Simulation summary

Q: What does PET-OMat-S (machine-learned potential) give for TiAl (space group P-6m2) (+3% biaxial strain in the (0001) plane) (remark: without LO-TO splitting)?
A: The highest zone-center phonon is 335 cm⁻¹.

Q: What does GGA-PBE give for CsCl-type cesium auride (space group Pm-3m, cubic) (remark: without LO-TO splitting)?
A: The highest zone-center phonon is 47 cm⁻¹.

Q: What does PBE+D3(BJ) give for tetradymite-type Sb₂SeTe₂ (space group R-3m, rhombohedral) (+3% biaxial strain in the (0001) plane, other dimensions held) (remark: without LO-TO splitting)?
A: The highest zone-center phonon is 169 cm⁻¹.
In the lab, unstrained Sb2SeTe2 (rhombohedral tetradymite-type, R-3m) shows a highest zone-centre phonon of 168 cm⁻¹ (300 K, polarised micro-Raman).

Q: What does GGA-PBEsol give for CdTiPAs (space group R3m) (-2% biaxial strain in the (0001) plane) (remark: without LO-TO splitting)?
A: The highest zone-center phonon is 437 cm⁻¹.